Calculated properties

Task: estimate the PBE result for Sn3SiO8 in Cmmm (at 15 GPa).
Answer: V/N 10.6 Å³ per atom

Task: estimate the rev-vdW-DF2 result for PbSi4C4Sn in P3m1 (+2.4% biaxial strain in the (0001) plane).
Answer: density of states within about 0.2 eV of the Fermi energy 0.189 states/eV per atom and ⟨σ_∥⟩ (tension positive) 7.280 GPa

Task: estimate the PBEsol0 result for wurtzite aluminum arsenide.
Answer: computed lowest direct bandgap 3.135 eV
Measurements on AlAs (F-43m) find a smallest direct gap of 3.1 eV.

Task: estimate the PBEsol+D3(BJ) result for Sb2SSeI2 in Pmn21 (-2% biaxial strain in the (001) plane).
Answer: hole effective mass (harmonic mean over directions) 0.953 mₑ

Task: estimate the HSE06@PBE result for MgZn3O4 in P3m1.
Answer: computed band gap 2.88 eV
In experiments on MgZn3O4 (alloy, P63mc), the band gap is 3.83 eV (film, optical absorption).

Q: What does PBE give for GeSi2O6 in C2 (+3% biaxial strain in the (001) plane)?
A: The E_strain is 4.854 meV per atom and the ⟨σ_∥⟩ (tension positive) is 2.073 GPa.

Q: What does PBEsol give for Cs3AuTe in P63/mmc (at 1 GPa)?
A: The a is 8.166 angstrom, the lattice parameter c is 9.213 angstrom, the calculated density is 4.515 g/cm3, the average nearest-neighbour interatomic distance is 3.566 angstrom, the shortest Cs nearest-neighbour distance is 3.436 angstrom and the longest Cs–neighbour distance in the first coordination sphere is 3.436 angstrom.

Q: What does r2SCAN give for wurtzite gallium nitride in P63mc (-1.5% biaxial strain in the (0001) plane)?
A: The E_strain is 7.947 meV per atom and the ⟨σ_∥⟩ (tension positive) is -7.268 GPa.

Task: estimate the PBE result for CuMnO2 in P-1.
Answer: a 2.888 angstrom, lattice constant b 3.183 angstrom, lattice parameter c 5.928 angstrom, calculated density 5.278 g/cm3, average nearest-neighbour interatomic distance 1.868 angstrom and shortest Cu nearest-neighbour distance 1.848 angstrom
Experimentally, CuMnO2 (P-1) has a = 5.575, b = 2.88, c = 5.893 Å (triclinic distorted delafossite, C-1 setting, 2 K, neutron powder diffraction, on the paper's own axes). Experimentally, CuMnO2 (crednerite, C2/m) has a density of 5.3 g/cm³.

Q: What does LDA give for CaBaZr2O6 in Amm2?
A: The effective mass of electrons is 0.62 mₑ.

Task: estimate the PBE result for ScAlN2 in P3m1 (on the lattice of GaAlN2).
Answer: lowest zone-centre optic mode frequency (negative when imaginary) 61.27 cm⁻¹, mean clamped-ion dielectric constant 5.738, long-wavelength index of refraction (isotropic average) 2.396 and optical birefringence (extraordinary minus ordinary) -0.040

Q: What does PBEsol give for AuBi3 in P4/mmm?
A: The V/N is 30.1 Å³ per atom.

Task: estimate the GFN1-xTB (tight binding) result for SnGe in C2/m (+0.75% biaxial strain in the (001) plane).
Answer: E_strain 1.523 meV per atom and ⟨σ_∥⟩ (tension positive) 1.572 GPa

Task: estimate the r²SCAN+rVV10 result for GeZr4O10 in I4/mmm.
Answer: computed band gap 0.50 eV

Q: What does PBEsol give for HgZnSnS4 in I-4 (-4.5% uniaxial strain along [110], other dimensions held)?
A: The E_strain is 9.619 meV per atom and the uniaxial stress (tension positive) is -2.868 GPa.

Q: What does rigid-ion Morse (force field) give for MgZnO2 in Pmn21?
A: The bulk modulus is 134 GPa.

Q: What does PBE+U give for Ba5V2SbO10 in Cm?
A: The enthalpy of formation is -2.81 eV atom⁻¹.

Q: What does PBE+D3(BJ) give for HfSn4S8Se2 in P3m1?
A: The a is 3.687 angstrom, the lattice parameter c is 29.26 angstrom, the calculated density is 5.148 g/cm3 and the average nearest-neighbour interatomic distance is 2.595 angstrom.

Task: estimate the PBEsol result for Au3CuSn4 in C2/m (+2% biaxial strain in the (001) plane, other dimensions held).
Answer: density of states within about 0.2 eV of the Fermi energy 0.344 states/eV per atom, E_strain 9.574 meV per atom and ⟨σ_∥⟩ (tension positive) 3.575 GPa

Q: What does r²SCAN+rVV10 give for CoPSe3 in R-3?
A: The V/N is 20.1 Å³ per atom.

Q: What does PBEsol give for Sr2HfTiO6 in P4/mmm (at 5 GPa)?
A: The ΔV/V is -2.609 %.

Task: estimate the SevenNet-l3i5 (machine-learned potential) result for Pd8SiGe3 in P-6m2.
Answer: V/N 15.2 Å³ per atom

Q: What does PBEsol give for Sc2AlY3N6 in P2/m?
A: The shear modulus (VRH average) is 120.3 GPa, the Hill-averaged Young's modulus is 296.8 GPa, the ν_VRH is 0.234, the v_L (polycrystal) is 8.116 km/s, the transverse acoustic velocity v_T in polycrystalline form is 4.786 km/s and the Debye temperature from elastic wave velocities is 683.6 K.

Q: What does HSE06 give for RbCuO in I4/mmm?
A: The computed lowest direct bandgap is 2.834 eV.